First-principles data

compound; space group; method; remark; K/G; P-wave velocity VP [km s⁻¹]; shear wave velocity [km s⁻¹]; mean sound speed [km s⁻¹]; Debye temperature θD [K]; lower limit of lattice thermal conductivity [W/(m·K)]; lab value
C₁₇H₁₁NdO₁₁; P1̄, No. 2; r2SCAN+rVV10; -; 1.73; 4.03; 2.30; 2.56; 356; 1.1; -
BaSr2Fe2O6; I4/mmm; r2SCAN+U; -; 2.14; 5.90; 3.17; 3.53; 431; 1.1; -
SrRhSn; C2/m, No. 12; r²SCAN; metallic, and in good metals electrons carry most of the heat; 1.85; 3.49; 1.95; 2.17; 218; 0.47; -
PdSnAs; P2₁/c, No. 14; r²SCAN; metallic, and in good metals electrons carry most of the heat; 2.48; 4.32; 2.21; 2.48; 270; 0.65; -
silver chromium diselenide; P6₃/mmc, No. 194; r²SCAN; -; 3.96; 3.81; 1.65; 1.87; 196; 0.49; AgCrSe2 (R3m): longitudinal speed of sound 3.65 km/s (at room temperature, by the ultrasonic pulse-echo method), transverse speed of sound 1.783 km/s (295 K, ultrasonic pulse-echo), mean speed of sound 2.003 km/s (295 K, Debye average of pulse-echo speeds of sound), Debye temperature 172 K (polycrystal, from elastic constants, from pulse-echo speeds of sound at room temperature)
SrCu₄Ag; Cmmm, No. 65; r²SCAN; metallic, and in good metals electrons carry most of the heat; 2.64; 4.21; 2.11; 2.37; 276; 0.72; -
Hf2ZrFeCu2Al3; Amm2; r²SCAN; metallic, and in good metals electrons carry most of the heat; 2.02; 5.20; 2.84; 3.17; 373; 0.95; -
Co₃Si; Cmcm, No. 63; r²SCAN; metallic, and in good metals electrons carry most of the heat; 2.06; 6.79; 3.68; 4.11; 559; 1.6; -